Formula & Space group & System & Method & Remark & Volume [Å³ per atom] & observed \\
\hline
BaSrAl4S4Se4 & C222 & - & PET-OMat-S+D3(BJ) (machine-learned potential) & - & 25.7 & - \\
MgCa$_{5}$Ge$_{2}$O$_{2}$ & Imm2 & - & SG4 & - & 19.6 & - \\
gold (Au) & - & -0.75% uniaxial strain along [111] & optB86b-vdW & doubtful: the k-mesh, or the interpolation on it, may be too coarse & 17.5 & unstrained Au (Fm-3m): volume 16.88 Å³/atom (293 K, diffraction) \\
CuW$_{7}$ & C2/m & - & SevenNet-0 (machine-learned potential) & - & 15.7 & - \\
Nb$_{2}$TaTiGe$_{2}$ & P4mm & - & DFT-PBEsol & - & 16.7 & - \\
TaNb4VC3 & P3m1 & - & PET-OMat-S (machine-learned potential) & - & 13.7 & - \\
Hg$_{2}$Cd$_{2}$SeS$_{3}$ & C2 & - & Stillinger-Weber (force field) & - & 25.7 & - \\
MgAgLa$_{2}$ & Amm2 & - & MS-PBEl & - & 29.1 & - \\
LaYSc2Au4In4 & C2/m & - & PET-OMAD-S (machine-learned potential) & - & 21.8 & - \\
MgSr$_{5}$O$_{6}$ & C2/m & - & DFT-PBEsol & - & 15.6 & - \\
PdPtHfY & F$\bar{4}$3m & - & vdW-DF2 & - & 21.2 & - \\
Sn$_{2}$Si$_{2}$Ge & R3m & - & hybrid DFT (HSE06) & - & 26.2 & - \\
AlIr$_{2}$Sr$_{2}$Si & P4mm & -4.5% biaxial strain in the (001) plane & SCAN & - & 23.4 & - \\
WIr2Cu & I4/mmm & - & DFT (r2SCAN) & - & 14.0 & - \\
ZnBeTeSe & Cc & - & DFT (LDA) & - & 21.4 & - \\
yttrium orthoaluminate (YAlO$_{3}$) & Imma & - & r2SCAN+D3(BJ)-ATM & - & 10.1 & YAlO3 (P63/mmc): volume 12.34 Å³/atom (diffraction) \\
InGa4N2As3 & R3m & - & hybrid DFT (HSE06) & - & 19.0 & - \\
SnMg$_{3}$S$_{4}$ & P4/mmm & - & hybrid DFT (HSE06) & - & 19.6 & - \\
WVNbTi & F$\bar{4}$3m & -0.75% biaxial strain in the (001) plane & DFT-PBEsol & - & 15.4 & - \\
GaZn$_{2}$Ag & R3m & - & PET-MAD-S 1.6 (machine-learned potential) & - & 15.8 & - \\
PdBaGe$_{3}$ & I4mm & - & HISS & - & 21.5 & - \\
NaCdPTe4 & I-4 & - & DFT (r2SCAN) & - & 38.1 & - \\
Be$_{3}$CdSTe$_{3}$ & R3m & - & MS0 & - & 23.0 & - \\
SrCaPt3Zn & R3m & - & WC & - & 18.9 & - \\
Cu$_{2}$NiPt & P4/mmm & - & vdW-DF-cx & - & 12.3 & - \\
NbZrS2Te2 & Cm & - & HSE06+D3(BJ) & - & 22.7 & - \\
Mg$_{2}$PbSnSeTe$_{3}$ & Pm & - & hybrid DFT (HSE06) & - & 33.4 & - \\
Mo$_{3}$Ta$_{3}$Ge$_{2}$Si & P$\bar{6}$2m & - & DFT (LDA) & - & 15.2 & - \\
InCu$_{3}$Zr$_{4}$ & P4/mmm & - & DFT-PBEsol & - & 17.7 & - \\
MgGeN2 & R-3m & - & DFT (r2SCAN) & - & 9.4 & - \\
Zr$_{2}$Nb$_{3}$Sc & P$\bar{6}$2m & - & DFT (r2SCAN) & - & 20.7 & - \\
VZr$_{2}$C$_{3}$ & P$\bar{3}$m1 & - & hybrid DFT (HSE06) & - & 11.4 & - \\